Simulation summary

At the PBEsol+DMFT level, Mo3Ir [Pm-3n] shows a theoretical E<sub>g</sub> of 0.0 eV. When it is measured, the band gap is 0 eV (a metal, no gap).
At the HSE06+D3(BJ) level, rhombohedral SnP [R-3m] shows a theoretical E<sub>g</sub> of 0.2 eV.
At the r2SCAN+rVV10 level, FePtNi4 [P2/m] shows a theoretical E<sub>g</sub> of 0.0 eV.
According to rSCAN, triclinic Be<sub>2</sub>SiGePSbAs<sub>2</sub> [P1] has a theoretical E<sub>g</sub> of 0.3 eV.
According to rVV10, NbW2S3TeSe2 [Cm] has a theoretical E<sub>g</sub> of 0.0 eV.
According to HSE06, rhombohedral Rh<sub>2</sub>CoSe<sub>3</sub>S [R-3m] has a theoretical E<sub>g</sub> of 0.0 eV.
According to HISS, the (110) cubic GaAu<sub>2</sub>Zr surface [Fm-3m] (7.0 Å thick) has a theoretical E<sub>g</sub> of 0.0 eV.
At the PBEsol level, monoclinic Sn<sub>4</sub>Zn<sub>2</sub>Ba<sub>3</sub> [C2/m] shows a theoretical E<sub>g</sub> of 0.0 eV.
At the HISS level, the (11-20) rhombohedral ZnMn<sub>2</sub>C surface [R-3m] (8.4 Å thick) shows a theoretical E<sub>g</sub> of 0.0 eV.
According to PBEsol+SOC, the (001) surface of ScTaGa [P4/nmm] (14.9 Å film) has a theoretical E<sub>g</sub> of 0.0 eV.
According to HSE12s, the (11-20) hexagonal LaSF surface [P-6m2] (12.3 Å thick) has a theoretical E<sub>g</sub> of 2.8 eV. As measured, bulk LaSF (P4/nmm) has a band gap of 2.71 eV (powder, diffuse reflectance).
At the HSEsol level, Mg2In2La2PtLi [P1] shows a theoretical E<sub>g</sub> of 0.0 eV.
At the HSE06 level, cubic BiPu<sub>4</sub>Sb<sub>3</sub> [Pm-3m] shows a theoretical E<sub>g</sub> of 0.0 eV.
According to PBEsol, orthorhombic NiTiHfSi<sub>2</sub> [Pmc2<sub>1</sub>] has a theoretical E<sub>g</sub> of 0.0 eV.
At the WC level, a (001) slab of CuAg<sub>4</sub> (~9 Å thick ({111} of the parent cubic lattice), outermost Ag replaced by Au) shows a theoretical E<sub>g</sub> of 0.0 eV.
According to HSE06, TlInAs2P4Se12 [P1] has a theoretical E<sub>g</sub> of 1.9 eV.
At the HISS level, monoclinic YCa<sub>2</sub>O<sub>3</sub> [C2/m] shows a theoretical E<sub>g</sub> of 0.0 eV.
At the HISS+SOC level, the (110) cubic MoV surface [Pm-3m] (10.7 Å thick) shows a theoretical E<sub>g</sub> of 0.0 eV.
At the HSE06 level, orthorhombic Sn<sub>2</sub>ZnAu<sub>3</sub>Sc<sub>3</sub> [Amm2] shows a theoretical E<sub>g</sub> of 0.0 eV.
According to HSE06, Ga2Al3As5 [Cm] has a theoretical E<sub>g</sub> of 2.1 eV.
At the r2SCAN level, the (11-20) surface of CsLiHgF6 [P312] (8.2 Å film) (remark: doubtful: the cells may differ in a second way, such as a distortion that only some of them made, so their differences needn't come from the stated change) shows a theoretical E<sub>g</sub> of 0.2 eV.
At the PBEsol level, monoclinic ordered Cs<sub>0.2</sub>Rb<sub>0.8</sub>F [C2/m] shows a theoretical E<sub>g</sub> of 5.5 eV.
At the LDA level, orthorhombic TlLi<sub>2</sub>AsSe<sub>2</sub>S<sub>2</sub> [Fmm2] shows a theoretical E<sub>g</sub> of 0.7 eV.
At the HSE06 level, the (110) tetragonal IrMnHf<sub>2</sub> surface [P4/mmm] (6.7 Å thick) shows a theoretical E<sub>g</sub> of 0.0 eV.
At the PBEsol level, YFe6Si6 [P6/mmm] shows a theoretical E<sub>g</sub> of 0.0 eV.
At the vdW-DF3-opt1 level, the (11-20) hexagonal Al<sub>2</sub>Pd<sub>4</sub>TiHf surface [P-6m2] (10.6 Å thick) shows a theoretical E<sub>g</sub> of 0.0 eV.
At the HSEsol level, the (010) surface of SiSn [Pnnm] (12.7 Å film, hydrogen-capped) shows a theoretical E<sub>g</sub> of 1.4 eV.
According to HSE06, BaPdLiZn [R3m] has a theoretical E<sub>g</sub> of 0.0 eV.
According to HISS, the (110) cubic RhMgSb surface [F-43m] (13.1 Å thick) has a theoretical E<sub>g</sub> of 0.0 eV.
At the HSE06 level, the (10-10) rhombohedral SnMnTl<sub>2</sub>Cl<sub>6</sub> surface [R-3] (8.6 Å thick) (remark: not the ground state) shows a theoretical E<sub>g</sub> of 4.0 eV.
At the r2SCAN+rVV10 level, orthorhombic Al<sub>2</sub>CuPd<sub>2</sub>Y<sub>3</sub>Mg [Amm2] shows a theoretical E<sub>g</sub> of 0.0 eV.
According to HISS, a (11-20) film of GdB2 (about 8 Å thick) has a theoretical E<sub>g</sub> of 0.0 eV.